MoO5Zr in P4/nmm / rev-vdW-DF2 / atomic volume: 14.5 Å3/atom
AgBa4Ca2Hf8LaO24 in Pm / DFT-r2SCAN / atomic volume: 13.9 Å3/atom
CaTe2 in Pa-3 / DFT-r2SCAN / atomic volume: 36.2 Å3/atom
Mn6MoO12 in R-3 / DFT-r2SCAN / atomic volume: 10.2 Å3/atom
O4SeTe in P4_2/n / HSE06+D3 / atomic volume: 15.0 Å3/atom; vs lab value: O4SeTe (P1): volume 15.14 Å³/atom (diffraction)
Al4CuH3O8 in P-6m2 / DFT-r2SCAN / atomic volume: 8.2 Å3/atom
CuGaCOCl4 in P-1 / r2SCAN+D4 / atomic volume: 23.2 Å3/atom; vs lab value: volume 24.42 Å³/atom (288 K, diffraction)
FeO8V3 in Amm2 / r2SCAN+U / atomic volume: 10.2 Å3/atom
In2O12TaW3 in Pn-3m / r2SCAN+rVV10 / atomic volume: 13.1 Å3/atom
W3Re4Ir in P-6m2 / DFT-r2SCAN / atomic volume: 15.1 Å3/atom
Ni3WO6 in R3 / r2SCAN+U / atomic volume: 10.3 Å3/atom
ScAlO3 in Pbca / DFT-r2SCAN / atomic volume: 11.6 Å3/atom; vs lab value: ScAlO3 (Pnma): volume 9.30 Å³/atom (293 K, diffraction)